First-principles data

When In₃ScS₆ (space group R3) is calculated with HSE06, the calculated band gap is 2.31 eV.
When GaCuTe2 (I-42d) is measured, the band gap is 1.24 eV (at about 300 K). When chalcopyrite GaCuTe₂ is calculated with DD-RSH-CAM with spin-orbit coupling, the calculated band gap is 1.47 eV.
When Ni₂ScGe (space group Pnma) is calculated with r2SCAN, the calculated band gap is 0.00 eV.
We ran r²SCANh on HgAg₂GeTeS₃ (space group P1) and found that its calculated band gap is 1.32 eV.
In the lab, ZnS (P63mc) shows a band gap of 3.91 eV (2H, 2 K, gap at Gamma). We ran evGW0 on 2H-ZnS and found that its calculated band gap is 4.04 eV.
When HfMoO4 (space group P2/c) is calculated with r²SCAN0, the calculated band gap is 2.98 eV.
When Zn₃Se₂S (space group Cc) is calculated with HSE06, the calculated band gap is 2.59 eV.
When TaW2 (space group P63/mmc) is calculated with r2SCAN, the calculated band gap is 0.00 eV.
When stannite InZn₂CuS₄ (space group I4̄2m) is calculated with an optimally tuned hybrid with spin-orbit coupling, the calculated band gap is 2.35 eV.
We ran HSE06 on Na2Er2B2SeO10 (space group P21/c) (remark: 4f levels left out) and found that its calculated band gap is 4.43 eV.
We ran r2SCAN on CuRu₄Ta₃ (space group Pmmm) and found that its calculated band gap is 0.00 eV.
We ran HSE06 on In₅TlS₇ (space group P2₁/m) and found that its calculated band gap is 1.23 eV.
When LiInGeO4 (space group Pnma) is calculated with HSE06, the calculated band gap is 4.26 eV.
We ran r2SCAN on Gd₆TeO₁₂ (space group R3̄) and found that its calculated band gap is 3.32 eV.
When schafarzikite-type ZnSb₂O₄ is calculated with HSE06, the calculated band gap is 3.63 eV.
When Ti₂SrRaO₆ (space group I4mm) is calculated with HSE06, the calculated band gap is 3.44 eV.
When AlSiP₃ (space group Pnma) is calculated with HSE06, the calculated band gap is 0.87 eV.
We ran r²SCAN0 on Zn(IO3)2·H2O (space group P21/c) and found that its calculated band gap is 6.30 eV.
Measurements on MgCu2SiS4 (Pmn21) find a band gap of 3.2 eV (orthorhombic). When MgCu₂SiS₄ (space group Pmn2₁) is calculated with DD-r²SCANH with spin-orbit coupling, the calculated band gap is 3.43 eV.
When Sc₂Si₂O₇ (space group P1̄) is calculated with HSE06, the calculated band gap is 5.83 eV.
We ran r2SCAN on NiFe₅ (space group P3̄m1) and found that its calculated band gap is 0.00 eV.
We ran r2SCAN on Fe₅Tc (space group P4/mmm) and found that its calculated band gap is 0.00 eV.
When KRbSbF₅ (space group Cmcm) is calculated with HSEsol, the calculated band gap is 6.02 eV.
When ordered Cs₀.₆Na₀.₄I (space group Immm) is calculated with G0W0 with spin-orbit coupling, the calculated band gap is 5.83 eV.